First-principles data

Q: What does HSE06+SOC give for As1 Cd1 Ga1 S1 (R3m)?
A: The undoped carriers of each sign (900 K) is 3.6e+15 per cm³.

Task: estimate the r2SCAN result for Au5 F21 Y2 (P2/c).
Answer: strongest infrared line 569 cm-1, strongest infrared line's intensity 886 km/mol, total infrared intensity 6722 km/mol and highest polar longitudinal frequency 659 cm-1

Task: estimate the r2SCAN result for cubic Hf3N4 (I-43d).
Answer: band edge's slope at 300 K (valence edge at a fixed lattice) -0.03 meV/K, band edge's zero point shift (valence edge at a fixed lattice) 61 meV and band edge's shift at 300 K (valence edge at a fixed lattice) 49 meV

Task: estimate the r²SCAN+rVV10 and r²SCAN result for PdSnS3 (C2/m).
Answer: electron Frohlich coupling 0.353, electron polaron binding 10 meV, electron polaron mass 0.45 m_e, hole Frohlich coupling 0.620, hole polaron binding 18 meV and hole polaron mass 1.6 m_e

Task: estimate the r2SCAN result for 8H perovskite NaBa4Ru3O12.
Answer: rms displacement along one axis at 0 K (Na) 0.054 Å, rms displacement along one axis at 0 K (Ba) 0.038 Å, rms displacement along one axis at 0 K (Ru) 0.031 Å and rms displacement along one axis at 0 K (O) 0.061 Å

Q: What does r²SCAN+SOC give for n-type conduction in Al1 Ba1 F6 In1 (P3m1)?
A: The highest power factor over relaxation time (300 K) is 17 ×10¹⁰ W/(m K² s), the highest power factor over relaxation time (600 K) is 41 ×10¹⁰ W/(m K² s) and the highest power factor over relaxation time (900 K) is 55 ×10¹⁰ W/(m K² s).

Q: What does r2SCAN give for K3Na4Si3(BF4)F18 (Imm2)?
A: The nearest neighbours (B–F) is 1.40 Å, the nearest neighbours (Si–F) is 1.66 Å, the nearest neighbours (Na–F) is 2.21 Å and the nearest neighbours (K–F) is 2.74 Å.

Q: What does r2SCAN give for Ga1 In5 S8 (I-4) (300 K) (remark: metallic, and in good metals electrons carry most of the heat; the lattice part leaves out scattering by electrons, so may be too high)?
A: The lattice thermal conductivity (a) is 0.63 W/(m K), the lattice thermal conductivity (b) is 0.63 W/(m K) and the lattice thermal conductivity (c) is 0.49 W/(m K).

Q: What does r²SCAN+SOC give for delafossite-type CuTaN2 (remark: The undoped crystal's own electrons and holes change the coefficient by 10 μV/K or more up to 10¹⁸ per cm³ at 600 K and up to 10¹⁹ at 900 K, and the second set's often at heavier doping and lower temperature too. Those values hang on the gap, and on giving electrons and holes the same relaxation time. r2SCAN usually makes a gap too narrow. HSE06 gives these bands a gap of 1.45 eV)?
A: The undoped conductivity over relaxation time (600 K) is 0.010 ×10¹⁸ per Ω m s and the undoped conductivity over relaxation time (900 K) is 0.20 ×10¹⁸ per Ω m s.

Task: estimate the r2SCAN result for Cr1 Mg1 N4 Zn2 (Pmn2_1) (remark: signs depend on the cell's orientation).
Answer: piezoelectric strain coefficient (d15) 1.4 pC/N, piezoelectric strain coefficient (d24) 9.4 pC/N, piezoelectric strain coefficient (d31) 4.3 pC/N, piezoelectric strain coefficient (d32) 1.1 pC/N and piezoelectric strain coefficient (d33) -5.2 pC/N

Task: estimate the r2SCAN result for Ag3AuTe2 (I4132).
Answer: theoretical least direct gap 0.36 eV and theoretical band gap with spin-orbit coupling 0.24 eV
In experiments on it, the band gap is 0.58 eV (cubic petzite, powder, 300 K, UV-Vis-NIR diffuse reflectance).

Task: estimate the r2SCAN result for CaVOSe2 (C2/m).
Answer: rms displacement at 298 K (Ca, a) 0.104 Å, rms displacement at 298 K (Ca, b) 0.085 Å, rms displacement at 298 K (Ca, c) 0.096 Å, rms displacement at 298 K (V, a) 0.079 Å, rms displacement at 298 K (V, b) 0.098 Å and rms displacement at 298 K (V, c) 0.099 Å

Task: estimate the r²SCAN+U result for NiRhTeO6 (P42nm) (at 300 K).
Answer: frequency below which heat is carried (50%) 99 cm-1 and frequency below which heat is carried (90%) 183 cm-1

Q: What does HSE06+SOC give for Br7 S1 Ta3 (Cm)?
A: The undoped carriers of each sign (900 K) is 8.1e+16 per cm³.

Task: estimate the r²SCAN+SOC result for Cu2 Ge1 Hg1 S1 Te3 (Cm) (remark: The undoped crystal's own electrons and holes change the coefficient by 10 μV/K or more up to 10²⁰ per cm³ at 300 K, up to 10²⁰ at 600 K and up to 10²⁰ at 900 K, and the second set's often at heavier doping and lower temperature too. Those values, of which some even have their sign reversed, hang on the overlap, and on giving electrons and holes the same relaxation time. r2SCAN can close a real gap. HSE06 gives these bands a gap of 0.27 eV).
Answer: undoped Seebeck coefficient (best conducting, 300 K) 40 μV/K, undoped Seebeck coefficient (best conducting, 600 K) 28 μV/K, undoped Seebeck coefficient (best conducting, 900 K) 7 μV/K, undoped Seebeck coefficient (second, 300 K) -15 μV/K, undoped Seebeck coefficient (second, 600 K) -31 μV/K and undoped Seebeck coefficient (second, 900 K) -41 μV/K

Q: What does r2SCAN give for rhombohedral Ca3SiO5 (R3m)?
A: The elastic constant (C11) is 191 GPa, the elastic constant (C12) is 105 GPa, the elastic constant (C13) is 53.0 GPa, the elastic constant (C33) is 178 GPa, the elastic constant (C44) is 52.3 GPa and the elastic constant (C14) is -4.6 GPa.

Task: estimate the r²SCAN+SOC result for holes in Ag2 Cd1 Se2 Si1 Te2 (Fmm2) (remark: The undoped crystal's own electrons and holes change the coefficient by 10 μV/K or more up to 10¹⁸ per cm³ at 600 K and up to 10¹⁹ at 900 K, and the second set's often at heavier doping and lower temperature too. Those values, of which some even have their sign reversed, hang on the gap, and on giving electrons and holes the same relaxation time. r2SCAN usually makes a gap too narrow. HSE06 gives these bands a gap of 0.91 eV).
Answer: Seebeck coefficient at 900 K (doping 1e+18 per cm³) -100 μV/K, Seebeck coefficient at 900 K (doping 1e+19 per cm³) 332 μV/K, Seebeck coefficient at 900 K (doping 1e+20 per cm³) 300 μV/K and Seebeck coefficient at 900 K (doping 1e+21 per cm³) 118 μV/K

Q: What does r2SCAN give for Chevrel-phase Mo3S4 (600 K)?
A: The lattice thermal conductivity (a) is 2.8 W/(m K), the lattice thermal conductivity (b) is 2.8 W/(m K) and the lattice thermal conductivity (c) is 2.8 W/(m K).

Q: What does r2SCAN give for O6 Ru1 Sr4 (R-3c)?
A: The highest mode slope is 5.0 cm-1/GPa, the highest mode Gruneisen parameter is 0.91, the least Gruneisen parameter of modes from 50 cm-1 is 0.82 and the bulk modulus is 105 GPa.

Q: What does r2SCAN give for K1 S4 Si1 Y1 (P2_1)?
A: The rms displacement along one axis at 0 K (K) is 0.072 Å, the rms displacement along one axis at 0 K (Y) is 0.043 Å, the rms displacement along one axis at 0 K (Si) is 0.049 Å and the rms displacement along one axis at 0 K (S) is 0.055 Å.

Q: What does r2SCAN give for Ag2 Ca1 P2 Sr1 (P-3m1)?
A: The mean on site force constant (Sr) is 68 N/m, the mean on site force constant (Ca) is 62 N/m, the mean on site force constant (Ag) is 79 N/m and the mean on site force constant (P) is 101 N/m.

Q: What does r2SCAN give for B-type AlP3O9 (P21/c) (at 300 K)?
A: The lattice thermal conductivity (a) is 3.0 W/(m K), the lattice thermal conductivity (b) is 2.9 W/(m K) and the lattice thermal conductivity (c) is 3.9 W/(m K).

Task: estimate the HSE06+SOC result for n-type conduction in Cl3 Cs1 Cu2 (Cmcm).
Answer: Seebeck coefficient at 300 K (doping 1e+18 per cm³) -375 μV/K, Seebeck coefficient at 300 K (doping 1e+19 per cm³) -187 μV/K and Seebeck coefficient at 300 K (doping 1e+20 per cm³) -55 μV/K

Q: What does r2SCAN give for Cu2 S1 Se2 Si1 (Cmc2_1)?
A: The electron Frohlich coupling is 0.168, the electron polaron binding is 6.7 meV, the electron polaron mass is 0.19 m_e, the hole Frohlich coupling is 0.326, the hole polaron binding is 13 meV and the hole polaron mass is 0.74 m_e.